Compound & Space group & System & Functional & Volume [A^3/atom] & expt. \\
\hline
Cu4Li2S3 & C2/m & - & DFT (r2SCAN) & 15 & - \\
Sn2BaO5 & Cmce & - & hybrid DFT (HSE06) & 15 & - \\
Ca3RuO6 & P21/c & - & r2SCAN+U & 13 & - \\
K2GeTe4 & P21/c & - & r2SCAN+rVV10 & 37 & volume = 37.42 Å³/atom (diffraction) \\
Hf3Se & Cmcm & - & r2SCAN+rVV10 & 20 & - \\
Co4CaO8 & C2/m & - & r2SCAN+U & 11 & - \\
Mg2SiSe4 & Pnma & - & DFT (r2SCAN) & 23 & - \\
Bi2O2Se (bismuth oxyselenide) & I4/mmm & - & hybrid DFT (HSE06) & 18 & volume = 18.49 Å³/atom (diffraction) \\
ErAsSe & Pnma & - & DFT (r2SCAN) & 22 & - \\
V2GeN & P6_3/mmc & - & DFT (r2SCAN) & 12 & - \\
Sn3Be8AuSi4As16 & I-4 & - & DFT (r2SCAN) & 20 & - \\
ordered PbZr0.4Ti0.6O3 & Cmm2 & - & hybrid DFT (HSE06) & 14 & - \\
ScVGe & I4/mmm & no spin & r2SCAN+rVV10 & 17 & - \\
TiRb2As2O8 & Pnma & - & DFT (r2SCAN) & 18 & - \\
ThC2 (thorium dicarbide) & I4/mmm & - & r2SCAN+rVV10 & 15 & ThC2 (C2/c): volume = 14.69 Å³/atom (diffraction) \\
Hf2B3 & R-3m & - & r2SCAN+rVV10 & 11 & - \\